First-principles data

HfTaGaC [P3̄m1, no. 164], +1% biaxial strain in the (11-20) plane | OFR2 | density of electronic states g(E) within roughly 0.2 eV on either side of the Fermi level: 0.290 states/eV per atom
BaLaTe₂ [R3̄m, no. 166] | SevenNet-0 (machine-learned potential) | compression modulus: 37 GPa
ScZn3GaO6 [R3m] | r2SCAN+D3(BJ)-ATM | theoretical E_gap: 2.2 eV
Ruddlesden-Popper Ba2ZrO4 [I4/mmm] | r2SCAN+D3(BJ) | volume per atom: 17 Å³/atom; vs experiment: volume = 17.16 Å³/atom (diffraction)
rutile germanium dioxide, +1% uniaxial strain along [110] | DFT-r2SCAN | lowest Γ-point phonon frequency excluding acoustic modes (imaginary reported as negative): 168.8 1/cm | mean high-frequency relative permittivity: 4.022 | polarization-averaged long-wavelength refractive index: 2.006; vs experiment: unstrained GeO2 (P42/mnm): electronic permittivity = 4.4 (along c); unstrained GeO2 (crystalline, 6-coordinated Ge, P42/mnm): refractive index = 2.016 (at 589 nm, mean over crystal directions if anisotropic)
MgZrCo₄ [F4̄3m, no. 216] | LAK | theoretical E_gap: 0.0 eV
B₆As₃PSb₂ [P1, no. 1] | optB86b-vdW | me*: 0.30 m_e
Ca₂RhLiN [P4/mmm, no. 123], on the lattice of Ca2RhAgN | DFT-HSE06 | theoretical E_gap: 0.0 eV
Li2HfZn3 [P4/mmm] | PET-OMAD-S (machine-learned potential) | volume per atom: 15 Å³/atom
rock-salt tin monophosphide [Fm3̄m, no. 225] | DFT-PBEsol | compression modulus: 84 GPa
NaGeN [P6₃mc, no. 186] | B3PW91 | theoretical E_gap: 3.1 eV
C54 titanium disilicide, +2.4% uniaxial strain along [001] | DFT-PBEsol | density of electronic states g(E) within roughly 0.2 eV on either side of the Fermi level: 0.386 states/eV per atom | intraband plasma frequency ωp (isotropic average): 5.084 eV | orientation-averaged ρλ product: 11.97 10⁻¹⁶ Ω m² | σ_uniaxial (tensile > 0): 8.888 GPa; vs experiment: unstrained TiSi2 (Fddd): plasma energy = 4.2 eV (Drude fit to optical constants)